HSEsol gives vacancy-ordered double perovskite TiCs$_2$Br$_6$ an E$_f$ of -1.70 eV per atom. When it is measured, the formation enthalpy is -1553 kJ/mol.
r²SCAN+rVV10 gives MnOF (Pmmn) a density of 4.60 g cm⁻³, an atomization energy per atom of 4.79 eV per atom and a D(E$_F$) of 0.278 per eV per atom.
r²SCAN+U gives Co$_3$NiTlO$_8$ (C2/m) a density of 6.24 g cm⁻³ and an E$_{hull}$ (compound itself excluded from the hull) of 84 meV atom⁻¹.
r²SCAN+U gives CoRa$_3$O$_5$ (I4/mcm) a maximum magnetic moment on an individual atom of 2.95 μB, a magnetisation μ$_{0M}$ of 0.00 T and a FM stabilisation energy against the most favourable competing order of -1 meV per magnetic atom.
GGA-PBE predicts that NaBH$_4$ (P$\bar{4}$3m) has a net magnetic moment μ of 0.00 μ_B/atom.
GGA-PBE gives CaLiSb (Pnma) a V/N of 24.7 A^3/atom.
r²SCAN gives Rh$_2$NaB$_2$ (Fddd) a net magnetic moment μ of 0.00 μ_B/atom.
r²SCAN predicts that TiP$_2$ (Pnma) has a V/N of 14.2 A^3/atom.
r²SCAN+rVV10 gives rock-salt KBr a calculated electronic band gap of 5.05 eV. As measured, it has a band gap of 7.4 eV.
r²SCAN+rVV10 gives NaBeSO$_5$H (P2$_1$/c) a net magnetic moment μ of 0.00 μ_B/atom.
HSE06+D3 predicts that BiLuO$_2$Se (Cmcm) has a V/N of 16.7 A^3/atom.
r²SCAN gives BeCuNiSi (P4/nmm) a density of 6.43 g cm⁻³, an atomization energy per atom of 4.52 eV per atom and a D(E$_F$) of 0.23 per eV per atom.
GGA-PBE predicts that Ru$_2$SmSiC (Cmcm) has a V/N of 15.5 A^3/atom.
HSE predicts that TbCu3S3 (R-3) has a V/N of 17.9 A^3/atom.
HSE predicts that Zn$_2$CuCa$_2$As$_3$ (P6$_3$/mmc) has a V/N of 20.8 A^3/atom.
r²SCAN+U gives CrSiO4H (No. 6) an E$_f$ of -2.31 eV per atom.
GGA-PBE predicts that BiPd$_2$Gd$_5$ (I4/mcm) has a density of 9.16 g cm⁻³, an E$_{hull}$ (compound itself excluded from the hull) of 9 meV atom⁻¹, an atomization energy per atom of 4.23 eV per atom and a D(E$_F$) of 1.22 per eV per atom.
r²SCAN predicts that Hf2CrFeGe2 (P21/m) has a density of 10.42 g cm⁻³, an atomization energy per atom of 5.30 eV per atom and a D(E$_F$) of 0.44 per eV per atom.
r²SCAN predicts that FeIrAs4 (P2/m) has a V/N of 16.4 A^3/atom.
HSE predicts that TlNaTe$_2$ (I4/mcm) has a calculated electronic band gap of 0.12 eV.
r²SCAN gives Cs$_3$N$_3$Te (Cm) an E$_f$ of -0.61 eV per atom.
r²SCAN predicts that WNaF$_7$ (Cm) has an E$_f$ of -2.94 eV per atom.
r²SCAN+D4 gives CdGeI$_4$ (C2/m) an E$_f$ of -0.51 eV per atom.
r²SCAN+U gives β-B$_2$O$_3$ a V/N of 7.5 A^3/atom. As measured, B2O3 (P3121) has a volume of 9.05 Å³/atom (diffraction).